PBEsol run on AuCu3-type YIn3 (space group Pm-3m), at 2 GPa finished: electron-phonon mass enhancement parameter λ = 0.425, electron mean free path (EMFP) at room temperature = 10.44 nm
r²SCAN run on B2 TiRu (space group Pm-3m) finished: electron-phonon mass enhancement parameter λ = 0.128, electron mean free path (EMFP) at room temperature = 37.07 nm
PBEsol run on rock salt yttrium arsenide (space group Fm-3m) (remark: doubtful) finished: electron-phonon mass enhancement parameter λ = 0.109
PBEsol run on NbAlC2 (space group P3m1) (remark: doubtful) finished: electron-phonon mass enhancement parameter λ = 0.719
PBEsol run on 3R-calcium disilicide, +1.2% uniaxial deformation along [11-20] (remark: doubtful: the k-mesh, or the interpolation on it, may be too coarse) finished: electron-phonon mass enhancement parameter λ = 0.174
PBEsol run on In3La (space group Pm-3m), +4.5% uniaxial deformation along [110] finished: electron-phonon mass enhancement parameter λ = 0.447, electron mean free path (EMFP) at room temperature = 8.295 nm; vs measured: unstrained In3La (Pm-3m): electron–phonon coupling constant = 0.44 (by McMillan's formula, from Tc and heat capacity)
r²SCAN run on fcc Ca (space group Fm-3m) finished: electron-phonon mass enhancement parameter λ = 0.125, electron mean free path (EMFP) at room temperature = 24.57 nm
r²SCAN run on YB6 (yttrium hexaboride) (space group Pm-3m), pressure: 7.5 GPa finished: electron-phonon mass enhancement parameter λ = 0.851, electron mean free path (EMFP) at room temperature = 4.932 nm; vs measured: YB6 (Pm-3m): electron–phonon coupling constant = 1.01 (by the Allen–Dynes form of McMillan's formula, from the heat capacity's jump, on a single crystal)
r²SCAN run on rock-salt ScS (space group Fm-3m), +1.5% uniaxial strain along [110] finished: electron-phonon mass enhancement parameter λ = 0.951, electron mean free path (EMFP) at room temperature = 2.485 nm; vs measured: unstrained ScS (rocksalt, Fm-3m): electron–phonon coupling constant = 0.61 (ceramic, by McMillan's formula, specific heat with McMillan formula)
PBEsol run on WC-type NbN (space group P-6m2), +1% biaxial strain in the (11-20) plane (remark: doubtful) finished: electron-phonon mass enhancement parameter λ = 0.098, electron mean free path (EMFP) at room temperature = 22.57 nm; vs measured: unstrained NbN (phase not stated): electron–phonon coupling constant = 0.95 (femtosecond pump-probe reflectivity)
PBEsol run on rock salt hafnium nitride (space group Fm-3m), pressure: 5 GPa finished: electron-phonon mass enhancement parameter λ = 0.696, electron mean free path (EMFP) at room temperature = 6.433 nm
PBEsol run on AlNb2C MAX phase (space group P63/mmc), (10-10) biaxial strain, ε∥ = -4.5%, ε⊥ = 0 finished: electron-phonon mass enhancement parameter λ = 0.304, electron mean free path (EMFP) at room temperature = 12.04 nm
r²SCAN run on YRh2 (space group Fd-3m) finished: electron-phonon mass enhancement parameter λ = 0.287, electron mean free path (EMFP) at room temperature = 6.705 nm
r²SCAN run on Ag (space group Fm-3m) finished: electron-phonon mass enhancement parameter λ = 0.140, electron mean free path (EMFP) at room temperature = 49.54 nm; vs measured: electron–phonon coupling constant = 0.11 (tunnelling)
PBEsol run on L12 scandium trialuminide, -1.5% biaxial strain parallel to (110) finished: electron-phonon mass enhancement parameter λ = 0.187, electron mean free path (EMFP) at room temperature = 23.27 nm
PBEsol run on body-centered tetragonal indium, +3% uniaxial deformation along [100] (remark: doubtful) finished: electron-phonon mass enhancement parameter λ = 0.983, electron mean free path (EMFP) at room temperature = 8.821 nm; vs measured: unstrained In (fct, I4/mmm): electron–phonon coupling constant = 0.834 (tunnelling spectroscopy)
r²SCAN run on fcc Ir (space group Fm-3m), at 5 GPa finished: electron-phonon mass enhancement parameter λ = 0.412, electron mean free path (EMFP) at room temperature = 9.067 nm; vs measured: Ir (Fm-3m) at ambient pressure: electron–phonon coupling constant = 0.34 (by McMillan's formula, inverted McMillan formula from Tc and the Debye temperature)
r²SCAN run on fcc copper finished: electron-phonon mass enhancement parameter λ = 0.125, electron mean free path (EMFP) at room temperature = 39.89 nm; vs measured: electron–phonon coupling constant = 0.08 (femtosecond pump-probe reflectivity)
r²SCAN run on CsCl-type CuPd finished: electron-phonon mass enhancement parameter λ = 0.096, electron mean free path (EMFP) at room temperature = 34.92 nm
r²SCAN run on rock salt zirconium nitride finished: electron-phonon mass enhancement parameter λ = 0.853, electron mean free path (EMFP) at room temperature = 4.731 nm; vs measured: electron–phonon coupling constant = 0.67
r²SCAN run on rock salt lanthanum monosulfide finished: electron-phonon mass enhancement parameter λ = 0.416, electron mean free path (EMFP) at room temperature = 6.571 nm
PBEsol run on rock-salt NbC (space group Fm-3m), at 2.5 GPa finished: electron-phonon mass enhancement parameter λ = 0.783, electron mean free path (EMFP) at room temperature = 4.266 nm; vs measured: NbC (NaCl type, Fm-3m) at ambient pressure: electron–phonon coupling constant = 0.7 (by McMillan's formula, derived from measured Tc and Debye temperature)
PBEsol run on Pt (platinum) (space group Fm-3m), ε = +4.5% along [110], all other strain components zero finished: electron-phonon mass enhancement parameter λ = 0.659, electron mean free path (EMFP) at room temperature = 4.899 nm; vs measured: unstrained Pt (Fm-3m): electron–phonon coupling constant = 0.6 (empirical, from tunnelling, Tc and specific heat)
PBEsol run on AlB2-type hafnium diboride, strained +4.5% in shear between [1-100] and [11-20] finished: electron-phonon mass enhancement parameter λ = 0.125, electron mean free path (EMFP) at room temperature = 47.51 nm